Simulation summary

As measured, Th3Si2 (P4/mbm) has a = 7.835, c = 4.154 Å (tetragonal). Calculations on tetragonal Th3Si2 (P4/mbm) with rVV10 yield a length of lattice vector a of 7.928 Å and a lattice parameter c of 4.193 Å. Experiment gives RuZr (Pm-3m) a = 3.25 Å (CsCl type). Calculations on CsCl-type RuZr with r2SCAN+rVV10 yield a length of lattice vector a of 3.250 Å. As measured, KH (Fm-3m) has a = 5.71 Å (powder, 300 K). With DFT (PBE), we obtain for cubic potassium hydride (Fm-3m) a length of lattice vector a of 5.694 Å. As measured, UAs2 (P4/nmm) has a = 3.95, c = 8.12 Å (Fe2As type, x-ray diffraction). With vdW-DF-cx, we obtain for tetragonal uranium diarsenide (P4/nmm) a length of lattice vector a of 3.926 Å and a lattice parameter c of 7.956 Å.